DFT results

Compound, Space group, Case, Functional, Volume [Å^3/atom], expt.
GeO2, No. 33, -, GGA-PBEsol, 16, GeO2 (P42/mnm): volume 9.26 Å³/atom (diffraction)
ZnCaPH, No. 166, -, PET-MAD-S 1.6 (machine-learned potential), 17, -
MgCoNi2C, P4/mmm, -, r2SCAN meta-GGA, 11, -
MgTe, No. 216, -, TM, 33, MgTe (P63mc): volume 33.00 Å³/atom (diffraction)
RuSi, No. 12, -, r2SCAN meta-GGA, 15, -
W3Te4, No. 176, -, r2SCAN meta-GGA, 24, -
W2RuTiN4, No. 25, -, r2SCAN meta-GGA, 10, -
Tl2ZnF4, I4/mmm, -, PET-MAD-S 1.6 (machine-learned potential), 17, -
Zr2CoIr3In2, C222, +1% biaxial strain in the (010) plane, r2SCAN meta-GGA, 17, -
Ti4AlN2S, P-6m2, -, MACE-MPA-0 (machine-learned potential), 13, -
Al3Ga2CuY3, No. 189, -, BLYP, 21, -
NiCo4Sc5, No. 123, uniaxial [100] strain of +0.8%, r2SCAN meta-GGA, 16, -